Calculated properties

[DFT (r2SCAN)] Mo₂MnVPt₄ (space group #65), in the Ta₂MnVPt₄ lattice (remark: doubtful): average distance from each atom to its closest neighbor = 2.751 Å, average distance from the Mo site to its 12 nearest neighbors = 2.780 Å
[hybrid DFT (HSE06)] AuAsTe₄ (space group #12), at p = 6 GPa: V/N = 24.6 Å³/atom
[DFT (r2SCAN)] Hg2MgSSe2 (space group P3m1): V/N = 27.2 Å³/atom
[HSE03] TaZr3C4 (space group Pm-3m): calculated E_gap = 0.00 eV
[DFT (LDA)] Ca₂HgF₆ (space group #71) (remark: doubtful): directional harmonic mean hole mass ⟨1/mh*⟩⁻¹ = 3.107 m0
[HSE06+D3(BJ)] NbMoSe₃Te (space group #156), (0001) biaxial strain, ε = -2%: density of states within about 0.2 eV of the Fermi energy = 0.369 states/eV per atom, ΔE vs. the undeformed cell = 12.12 meV per atom, mean in-plane stress σ∥ (positive = tensile) = -4.643 GPa
[hybrid DFT (HSE06)] Zr₅C₂N₃ (space group #187), in the Nb₅C₂N₃ lattice: calculated E_gap = 0.00 eV
[DFT-PBEsol] KRuF₆ (potassium hexafluororuthenate(V)) (space group #148): magnetization M = 0.38 Bohr magnetons per atom
[optB88-vdW] CaRu₂GeAs (space group #107), ε_biax = +1% in the (100) plane, all other strains zero: calculated E_gap = 0.00 eV
[hybrid DFT (HSE06)] orthorhombic molybdenum monoboride, (001) biaxial strain, ε = -1.6%: calculated E_gap = 0.00 eV [experiment: unstrained MoB (β, Cmcm): band gap 0 eV (metallic, no gap)]
[PET-OMAD-S (machine-learned potential)] cubic nickel diphosphide (space group #205): shear modulus (VRH average) = 83.81 GPa, modulus of elasticity (Hill average) = 215.1 GPa, single-crystal elastic constant C11 = 315.8 GPa, single-crystal elastic constant C12 = 90.01 GPa, single-crystal elastic constant C44 = 68.56 GPa, ν (Hill average) = 0.283
[AM05] rock salt stannous telluride (space group #225), uniaxial [001] strain of -2.25%: V/N = 30.5 Å³/atom [experiment: unstrained SnTe (Fm-3m): volume 31.55 Å³/atom (diffraction)]